ordered Mg<sub>0.75</sub>Zn<sub>0.25</sub>O (Pm-3m), density: 18, kelvin: 300, masses: electron 0.3 hole 6.54 / py-sc-fermi / log10 of the free hole concentration in cm⁻³ at room temperature 12.7
ordered Mg<sub>0.5</sub>Zn<sub>0.5</sub>S (R3m) / DFT (r2SCAN) / formation energy from the elements -1.29 eV atom⁻¹
zincite (ZnO), density: 18, kelvin: 300, masses: electron 0.2 hole 2.94 / py-sc-fermi / log10 of the free hole concentration in cm⁻³ at room temperature 0.00
Eu<sub>2</sub>H<sub>2</sub>O (P-3m1) / DFT (r2SCAN) / maximum local magnetic moment 6.53 Bohr magnetons / magnetization 2.22 T / magnitude of the spin polarization at the Fermi level 100 % / lowest energy among non-FM spin configurations, referenced to FM 32.8 meV per magnetic atom
CuPt-type In<sub>0.5</sub>Ga<sub>0.5</sub>P / DFT (r2SCAN) / net magnetization 0.00 μB/atom
ordered Ga<sub>0.5</sub>Al<sub>0.5</sub>N (P3m1), density: 18, kelvin: 300, masses: electron 0.25 hole 2.75 / py-sc-fermi / log₁₀ of the 300 K free-electron density in electrons per cubic centimeter 17.6
KMoO<sub>3</sub> (Pm-3m) / DFT (PBEsol) / bandwidth W of the frontier d manifold 3.94 eV / magnitude of the largest tight-binding hopping matrix element of the frontier d bands 0.433 eV / frontier d-level spread 0.00 eV / on-site Coulomb repulsion U in the frontier d bands from constrained RPA 2.7 eV / J<sub>H</sub> (cRPA, frontier d bands) 0.28 eV / U/W for the frontier d manifold in the constrained random-phase approximation 0.68
In<sub>2</sub>GaP<sub>3</sub> (Imm2), thickness: 1500, lifetime: 10 / DEVSIM / power conversion efficiency of the tandem solar cell 35.8 % / short-circuit current density of the top cell 22.0 mA/cm² / J<sub>sc</sub>,Si 20.7 mA/cm²
Eu<sub>2</sub>MgH<sub>6</sub> (P-3m1) / DFT (r2SCAN) / net magnetization 1.56 μB/atom
KPdF3 (Pm-3m) / DFT (r2SCAN) / formation energy from the elements -2.12 eV atom⁻¹
CaLaNiFeO<sub>6</sub> (Pc) / DFT (r2SCAN) / maximum local magnetic moment 2.76 Bohr magnetons / magnetization 0.53 T / lowest energy among non-FM spin configurations, referenced to FM 13.3 meV per magnetic atom
perovskite LiEuH<sub>3</sub>, U: 9 / r²SCAN+U / r2SCAN+U volume 10.66 Å^3/atom / exchange interaction between nearest spins at the r²SCAN+U level (positive favours parallel alignment) 1.83 meV / r2SCAN+U sum of exchange constants over all neighbours of a spin 10.7 meV / paramagnetic Curie temperature θ<sub>p</sub> (r2SCAN+U) 53 K; vs expt.: volume = 10.87 Å³/atom (diffraction)
MgZn<sub>2</sub>O<sub>3</sub> (Imm2) / QSGW with the vertex / bandgap E<sub>g</sub> (QSGW + vertex) 4.80 eV / smallest direct gap in vertex-corrected quasiparticle self-consistent GW 4.80 eV; vs expt.: MgZn2O3 (alloy, P63mc): band gap = 3.99 eV (film, optical transmission)
Pb<sub>3</sub>Bi (Pm-3m) / DFT (r2SCAN) / net magnetization 0.00 μB/atom
half-Heusler LiCdSb / r²SCAN+rVV10 / net magnetization 0.00 μB/atom
ordered GaAs<sub>0.75</sub>P<sub>0.25</sub> (P-43m) / DFT (r2SCAN) / density ρ 5.02 g/cc / energy above the lowest-energy combination of other phases 5 meV per atom / cohesion energy 3.39 eV atom⁻¹